Calculations on In4AlPAs4 [Cm, no. 8] with hybrid DFT (HSE06) yield a calculated band gap of 0.96 eV.

Calculations on S [Pnnm] with r2SCAN+D3(BJ) yield a calculated band gap of 2.36 eV. Experimentally, S (Fddd) has a band gap of 2.5 eV.

With HSE06@PBE, we obtain for Ga2AlN3 [Cm, no. 8] a calculated band gap of 3.89 eV. When Ga2AlN3 (alloy, P63mc) is measured, the band gap is 4.09 eV (film, photoluminescence peak).

With optB88-vdW, we obtain for Sr2CaRhS6 [P21/c, no. 14] a calculated band gap of 0.00 eV.

Calculations on CaRuO4 [I41/amd, no. 141] (-2% (001) biaxial strain) with DFT (r2SCAN) yield a calculated band gap of 1.08 eV.

Calculations on LiAlO2 (lithium aluminate) [P63/mmc, no. 194] with hybrid DFT (HSE06) yield a calculated band gap of 5.65 eV.

With DFT (r2SCAN), we obtain for TaNbWMo [F-43m, no. 216] (uniaxial strain ε = +0.75% along [001]) a calculated band gap of 0.00 eV.

With PBEsol+DMFT, we obtain for PdInSb4 [P4/mmm] a calculated band gap of 0.00 eV.

With hybrid DFT (HSE06), we obtain for NaIn4I5 [R-3m, no. 166] (+1.2% (0001) biaxial strain) a calculated band gap of 2.08 eV.

With hybrid DFT (HSE06), we obtain for Pb2Y2ZnW2O12 [R-3, no. 148] (under biaxial strain of +1% in the (0001) plane, other dimensions fixed) a calculated band gap of 3.80 eV.

With hybrid DFT (HSE06), we obtain for MoSiO2 [P3m1] a calculated band gap of 0.00 eV.

With DFT (r2SCAN), we obtain for Ti2NbVO8 [P2/m, no. 10] (+1.5% (001) biaxial strain) a calculated band gap of 0.51 eV.

With DFT (r2SCAN), we obtain for Co2TiCu2 [R-3m, no. 166] a calculated band gap of 0.00 eV.

With v2-sregTM, we obtain for FePd2PtNi4 [Pmmm] (on the lattice of FeCo2PtNi4) a calculated band gap of 0.00 eV.

Calculations on VAg5 [P2/m, no. 10] (1.5 GPa) with DFT (PBEsol) yield a calculated band gap of 0.00 eV.

Calculations on chalcopyrite AgGaS2 [I-42d] (+1.6% biaxial strain in the (110) plane) with hybrid DFT (HSE06) yield a calculated band gap of 2.21 eV. Measurements on unstrained AgGaS2 (I-42d) find a band gap of 2.7 eV.

Calculations on LaSm3N4 [Pm-3m, no. 221] with DFT (r2SCAN) yield a calculated band gap of 0.00 eV.

Calculations on La2Y3LuO9 [P3m1, no. 156] (uniaxial strain ε = -2.4% along [0001]) with HSE06@PBE yield a calculated band gap of 5.67 eV.

Calculations on Fe6CoPtNi4 [Amm2, no. 38] with PBEsol+DMFT yield a calculated band gap of 0.00 eV.

Calculations on C6H6Br2N2O [P-1, no. 2] with r2SCAN+D3(BJ) yield a calculated band gap of 2.90 eV.

Calculations on IrRu [I41/amd, no. 141] with DFT (PBEsol) yield a calculated band gap of 0.00 eV.

Calculations on MgHg2S3 [Cc, no. 9] (uniaxial strain ε = -2.4% along [010]) with hybrid DFT (HSE06) yield a calculated band gap of 1.63 eV.

With rev-vdW-DF2, we obtain for HfSn2S5Se [Cm, no. 8] (1 GPa) a calculated band gap of 0.41 eV.

Calculations on MnFe4Al3 [P4/mmm] (-1% uniaxial strain along [001]) with HISS (remark: doubtful: it relaxed to a cell whose proportions differ from the given one's by over 8%) yield a calculated band gap of 0.00 eV.